Computed values

InN (indium mononitride) (F-43m) by PET-MAD-S 1.6 (machine-learned potential) -> bulk modulus 138 GPa [measured: InN (wurtzite, P63mc): bulk modulus 125.5 GPa (fitted with unusually high pressure derivative 12.7, angle-dispersive X-ray diffraction)]
fluorite-type cobalt disilicide by vdW-DF-cx -> V/N 12.8 Å³ per atom [measured: volume 12.87 Å³/atom (diffraction)]
Be1 Cd5 S3 Se3 (P3m1) by DFT-HSE06 -> calculated minimum direct band gap 1.693 eV
BiOBr (Pnma), +2.25% biaxial strain in the (001) plane by PET-OMat-S (machine-learned potential) -> V/N 24.0 Å³ per atom [measured: unstrained BiOBr (P4/nmm): volume 20.64 Å³/atom (diffraction)]
O6 Sn1 Sr2 Zr1 (I4/m), +1.6% [001] uniaxial strain by DFT-PBEsol -> strain energy 2.682 meV atom⁻¹, uniaxial stress (+ tensile, − compressive) 4.064 GPa
W3GeSi5 (Imm2), +0.8% biaxial strain in the (001) plane by DFT-PBE -> V/N 14.2 Å³ per atom
cubic perovskite thallium manganese trifluoride, +2.25% [001] uniaxial strain by r2SCANh -> magnetic moment per atom 0.00 μB per atom
Ag2 Mg1 Se4 Sn1 (C2/m) by MS2 -> DOS within ~0.2 eV of E_F 0.298 states/eV per atom
Al2Cu (Immm) by DFT-PBE -> lattice parameter a 2.796 Å, unit-cell parameter b 3.794 Å, lattice parameter c 8.328 Å, volumetric mass density 4.417 g/cc, mean nearest-neighbour distance 2.703 Å [measured: Al2Cu (I4/mcm): density 4.35 g/cm³]
Al3 La2 O9 Y1 (Cmmm) by DFT-PBEsol -> conduction-band effective mass 0.50 mₑ
Al2 C4 Hf3 Ti3 (P-3m1), in the Ti3Nb3Al2C4 lattice by DFT-PBEsol -> DOS within ~0.4 eV of E_F 0.282 states/eV per atom
C3 Si7 (Imm2), at 16 gigapascals by PET-OMat-S (machine-learned potential) -> V/N 11.9 Å³ per atom
Co2 Fe1 Pt2 (I4/mmm) by MACE-MPA-0 (machine-learned potential) -> formation energy -0.05 eV per atom
HfZr4V2N7 (Cm) by DFT-PBE -> DOS within ~0.4 eV of E_F 0.415 states/eV per atom
ordered Hf0.75Zr0.25O2 (P-42m) by SevenNet-0 (machine-learned potential) -> formation energy -3.49 eV per atom
I6 Rb3 Sc1 (Fm-3m) by DFT-HSE06 -> calculated electronic band gap 3.63 eV
B2 Mn3 O6 (Pnnm) by PBE+U -> lattice parameter a 4.692 Å, unit-cell parameter b 5.762 Å, lattice parameter c 8.813 Å [measured: a = 4.633, b = 5.638, c = 8.714 Å (diffraction, on the paper's own axes)]
Bi1 S6 Sb3, nanosheet, biaxial strain ε_∥ = +0.8% by DFT (LDA) -> strain energy 0.609 meV atom⁻¹, average in-plane stress (tensile positive) 0.668 N/m
TiFeO4 (C222), +0.75% uniaxial strain along [110] by DFT-PBEsol -> magnetic moment per atom 0.01 μB per atom
Al1 C2 Ga1 Mn6 (Fm-3m), +0.8% [111] uniaxial strain by DFT-PBE -> magnetic moment per atom 0.79 μB per atom
Fe1 Ni2 (Cmmm) by DFT-PBEsol -> magnetic moment per atom 1.32 μB per atom [measured: Fe1 Ni2 (alloy, Fm-3m): saturation moment per atom 1.444 μB (2 K, SQUID)]
BaCd2PAs (P4mm) by DFT-r2SCAN -> V/N 30.1 Å³ per atom
ordered Mg0.5Zn0.5O (Pmn21), -1% [010] uniaxial strain by MACE-MPA-0 (machine-learned potential) (remark: without LO-TO splitting) -> highest-frequency Γ mode without LO–TO splitting 521 cm⁻¹
Ti2NbVO8 (Cm), +2% biaxial strain in the (001) plane by DFT-PBEsol (remark: doubtful) -> longest Ti bond length in the first coordination shell 2.178 Å
SrHfNi4Si4 (C2/m), -3% biaxial strain in the (010) plane by MACE-MPA-0 (machine-learned potential) -> strain energy 20.48 meV atom⁻¹, direction-averaged in-plane stress σ_ip (positive for tension) -7.736 GPa
Al1 B4 Ga1 Mn4 (Cmmm), (010)-plane biaxial strain: +2% by MACE-MPA-0 (machine-learned potential) -> strain energy 8.144 meV atom⁻¹, direction-averaged in-plane stress σ_ip (positive for tension) 6.978 GPa
HfZrTi2O8 (Pmm2) by DFT-r2SCAN -> V/N 10.5 Å³ per atom
B5 In1 N6 (P-62m) by PBE+D3(BJ) -> conduction-band effective mass 1.00 mₑ
Bi1 Cu1 O1 Te1 (P4/nmm), (100)-plane biaxial strain: +1% by DFT-r2SCAN -> strain energy 1.407 meV atom⁻¹, direction-averaged in-plane stress σ_ip (positive for tension) 1.265 GPa
Bi2 La1 Li3 (P-3m1), (0001)-plane biaxial strain: -2% by DFT-PBEsol -> strain energy 6.021 meV atom⁻¹, direction-averaged in-plane stress σ_ip (positive for tension) -1.927 GPa
Ga1 In1 Se2 Te1 (R3m) by PBE+D3(BJ) -> V/N 24.6 Å³ per atom
ZrTiPd2Sn2 (P-4m2), at 2 GPa by DFT-PBEsol -> volume strain ε_V -1.425 %